(010) Si$_{4}$Ta$_{3}$Zr$_{2}$ surface [P2$_{1}$/c], thickness t = 3.4 Å / vdW-DF3-opt1 / work function 4.14 eV
C$_{4}$HfN$_{2}$Zr$_{5}$ [C2/m] / PBEsol / DOS near E$_{F}$ (about ±0.4 eV) 0.193 states/eV per atom / excess enthalpy over a mechanical mixture of P$\bar{3}$m1 Zr$_{3}$C$_{2}$N and P$\bar{3}$m1 Hf$_{3}$C$_{2}$N -0.961 meV per atom
(311) L12 Rh$_{3}$Sc surface, thickness t = 7.0 Å / PBEsol / DOS near E$_{F}$ (about ±0.2 eV) 1.159 states/eV per atom
zirconium(IV) chloride [P2/c] / rev-vdW-DF2 / atomic volume 27.1 Å^3/atom; vs measured: volume 27.82 Å³/atom (diffraction)
(11$\bar{2}$0) BaP$_{2}$Zr surface [R$\bar{3}$m], thickness t = 9.8 Å / optB86b-vdW / calculated electronic band gap 0.00 eV
CSi$_{10}$Sn [Pm], neutral vacancy on the carbon sublattice (V$_\text{C}$), 48-atom simulation cell / r²SCAN / average displacement of first-nearest-neighbor atoms away from the defect site -0.077 angstrom / greatest distance moved by any host atom 1.566 angstrom
Cu6BiPS8 [F-43m] / r²SCAN / DOS near E$_{F}$ (about ±0.4 eV) 0.373 states/eV per atom / excess enthalpy over a mechanical mixture of P$\bar{4}$3m Cu$_{3}$BiS$_{4}$ and P$\bar{4}$3m Cu$_{3}$PS$_{4}$ 48.07 meV per atom
(111) TeTi$_{3}$ surface [Pm$\bar{3}$m], thickness t = 7.1 Å / HSE06 / DOS near E$_{F}$ (about ±0.2 eV) 1.081 states/eV per atom
Rb2YScS4 [P-3m1] / PBEsol / hole effective mass m$_{h}$* harmonically averaged over directions 0.622 mₑ / VRH shear modulus G 29.59 GPa / E$_{VRH}$ 73.79 GPa / C11 88.34 GPa / C12 30.39 GPa
BiCl$_{5}$Cs$_{2}$ [I4mm], neutral vacancy on the bismuth sublattice (V$_\text{Bi}$), 32 atoms per supercell, pure elements as reference / PBEsol / E$_{f}$ 4.61 eV
Fe$_{3}$Mn$_{2}$ [C2/m] / PBEsol / unit cell dimension a 11.55 angstrom / lattice parameter b 3.906 angstrom / c 2.395 angstrom / mass density 8.601 g/cc / mean NN distance 2.386 angstrom / interaxial angle β in the conventional cell 97.34 °
AgAu$_{4}$Ba$_{2}$Zn$_{3}$ [C222], indium dopant on a zinc site (In$_\text{Zn}$) (4-fold site), 1 out of 9 / r²SCAN / DOS near E$_{F}$ (about ±0.4 eV) 0.413 states/eV per atom